DFT results

Compound & Symmetry & System & Functional & Remark & Result & experimental value \\
\hline
orthorhombic AlAs$_2$Ga$_2$P(100) & Imm2 & film 4.0 angstroms in thickness & DFT-PBE & - & surface energy 0.53 J/m² & - \\
MgSiTe3 & R3m & sheet, 1 layer & rVV10 & doubtful & work function 4.96 eV & - \\
trigonal C$_2$Nb$_2$TaW & P3m1 & neutral carbon vacancy (V$_{C}$) (next to 3 Nb and 3 Ta), 24-atom supercell, referenced to the pure elements & PET-OMAD-S (machine-learned potential) & - & formation energy 2.62 eV & - \\
rhombohedral ordered HgSe$_{0.4}$Te$_{0.6}$(11-20) & R3m & film 9.2 angstroms in thickness & DFT-PBE & - & computed smallest direct gap 0.654 eV & - \\
tetragonal CaNi$_2$Si$_2$ & I4/mmm & - & PET-OMat-S (machine-learned potential) & - & volume 15.3 Å³ per atom & - \\
hexagonal Al$_3$N$_8$V$_3$ & P-6 & - & DFT-r2SCAN & doubtful: the average over energy may be far from the value at the Fermi level itself, and can even change the other way & density of states within about 0.4 eV of the Fermi level 0.154 states/eV per atom & - \\
TiMo2 & Fmmm & (010) surface, 11.4 Å film & DFT-PBEsol & - & work function 4.58 eV & - \\
BaSi2 & P6/mmm & (11-20) surface, 6.2 Å film & PBE+D3 & doubtful: it includes the strain energy of another functional's geometry & surface energy 0.56 J/m² & - \\
NiCuSi & F-43m & (110) surface, 9.5 Å film & DFT-PBE & doubtful: it includes the strain energy of another functional's geometry & surface energy 1.31 J/m² & - \\
monoclinic ClHg$_2$P$_3$ & C2/c & - & DFT-PBEsol & - & volume 21.6 Å³ per atom & - \\
Hg2SeTe & P3m1 & (11-20) surface, 6.6 Å film & RPBE+D3(BJ) & - & ionization energy 5.12 eV & - \\
lime (CaO) & - & - & vdW-DF & doubtful: it includes the strain energy of another functional's geometry & formation energy -3.23 eV per atom & formation enthalpy = -635 kJ/mol (298 K, Kubaschewski thermochemical tables) \\